{"formula": "Zn5Ti", "sg": "Cmmm", "xc": "PBEsol", "lowest zone-centre optic mode frequency (negative when imaginary) [1/cm]": 115.0}
{"formula": "Ir7Ta", "sg": "Fm-3m", "xc": "PBEsol", "E_f [eV atom⁻¹]": -0.3}
{"formula": "chalcopyrite CdSnP2", "sg": "I-42d", "xc": "r²SCAN", "remark": "without LO-TO splitting", "ω_max(Γ) [1/cm]": 345}
{"formula": "SnSe2", "sg": "I4/mcm", "measured": "SnSe2 (P-3m1): volume = 25.74 Å³/atom (diffraction)", "xc": "r²SCAN", "cell volume per atom [Å³/atom]": 26}
{"formula": "AlWNbTi", "sg": "P4mm", "case": "pressurized to 2.5 GPa", "xc": "PBEsol", "theoretical band-gap energy [eV]": 0.0}
{"formula": "cubic K2SiH6", "sg": "Fm-3m", "xc": "HSE06", "theoretical band-gap energy [eV]": 3.1}
{"formula": "WCs3O3F3", "sg": "R3", "xc": "TM", "theoretical band-gap energy [eV]": 4.6}
{"formula": "Al2In3P2Sb3", "sg": "R3m", "case": "ε_[1-100] = +3%, uniaxial", "xc": "PBEsol", "cell volume per atom [Å³/atom]": 29}
{"formula": "Ag2PdY3", "sg": "P4/mmm", "xc": "PBEsol", "remark": "without LO-TO splitting", "ω_max(Γ) [1/cm]": 165}
{"formula": "BeZnCdTe3", "sg": "Cc", "xc": "SevenNet-0 (machine-learned potential)", "shear sound speed (polycrystalline) [km/s]": 1.564, "θD from elastic constants [K]": 170.7}
{"formula": "macedonite (TiPbO3)", "case": "+3% biaxial strain parallel to (110)", "measured": "unstrained TiPbO3 (P4mm): volume = 12.63 Å³/atom (diffraction)", "xc": "PBEsol", "cell volume per atom [Å³/atom]": 13}
{"formula": "Gd2Si2O7", "sg": "C2/m", "measured": "Gd2Si2O7 (P-1): volume = 12.29 Å³/atom (diffraction)", "xc": "PBEsol", "cell volume per atom [Å³/atom]": 13}
{"formula": "MgPd3Au2", "sg": "P-3m1", "case": "on the lattice of MgPd3Cu2", "xc": "PET-OMat-S (machine-learned potential)", "lowest zone-centre optic mode frequency (negative when imaginary) [1/cm]": 98.89}
{"formula": "La4PdAg3", "sg": "P4/mmm", "xc": "WC", "theoretical band-gap energy [eV]": 0.0}
{"formula": "Y3MgC", "sg": "Pm-3m", "xc": "HSE06", "K0 [GPa]": 71}
{"formula": "BiSO", "sg": "I4/mmm", "xc": "SOGGA", "theoretical band-gap energy [eV]": 0.2}
{"formula": "rock-salt GaP", "sg": "Fm-3m", "measured": "GaP (F-43m): band gap = 2.26 eV (approximate)", "xc": "r2SCAN+rVV10", "theoretical band-gap energy [eV]": 0.0}
{"formula": "Au2Br3Cl", "sg": "Pm", "xc": "BEEF-vdW", "remark": "doubtful: it relaxed to a cell whose proportions differ from the given one's by over 8%", "E_f [eV atom⁻¹]": -0.3}
{"formula": "InGa2AlSb4", "sg": "I-4", "case": "+1% uniaxial strain along [110]", "xc": "r2SCAN+SOC", "cell volume per atom [Å³/atom]": 31}
{"formula": "HfO2", "sg": "C2/m", "measured": "HfO2 (P21/c): volume = 11.53 Å³/atom (diffraction)", "xc": "MS0", "cell volume per atom [Å³/atom]": 14}
{"formula": "Pb3BaO4", "sg": "I4mm", "case": "in the unit cell of SrPb3O4", "xc": "r²SCAN", "remark": "without LO-TO splitting", "ω_max(Γ) [1/cm]": 476}
{"formula": "PbSn2Si", "sg": "P-6m2", "case": "-3% strain along [0001], no Poisson relaxation", "xc": "r²SCAN", "remark": "without LO-TO splitting", "ω_max(Γ) [1/cm]": 426}
{"formula": "Ni6MoHf", "sg": "P-6m2", "xc": "AM05", "cell volume per atom [Å³/atom]": 12}
{"formula": "CoZrGe2", "sg": "P4/nmm", "xc": "LDA (VWN)", "density of states within about 0.2 eV of the Fermi energy [states/eV per atom]": 0.545}